{"formula": "tetragonal rutile tin dioxide", "case": "at 1.5 GPa", "xc": "DFT (PBEsol)", "a-axis length [Å]": 4.760, "c-axis length [Å]": 3.217, "volumetric mass density [g/cm³]": 6.868, "avg. NN distance rNN [Å]": 2.062, "minimum first-shell distance around O [Å]": 2.062, "first-shell O bond distance (max.) [Å]": 2.070, "experiment": "SnO2 (P42/mnm) at ambient pressure: a = 4.74 Å, density = 6.99 g/cm³"}
{"formula": "CuPdSn2", "sg": "P-3m1, #164", "xc": "LDA (VWN)", "average DOS within approximately ±0.2 eV of the Fermi level [states/eV per atom]": 0.330, "⟨vF⟩ [10⁵ m/s]": 10.14}
{"formula": "Mg3O4Zn", "sg": "I4/mmm, #139", "case": "biaxial ε∥ = +3.6%, (001) plane", "xc": "rigid-ion Morse (force field)", "V/N [A^3/atom]": 10}
{"formula": "cubic KTO", "case": "biaxial ε∥ = +0.75%, (001) plane", "xc": "rev-vdW-DF2", "V/N [A^3/atom]": 13, "experiment": "unstrained KTaO3 (Pm-3m): volume = 12.69 Å³/atom (298 K, diffraction)"}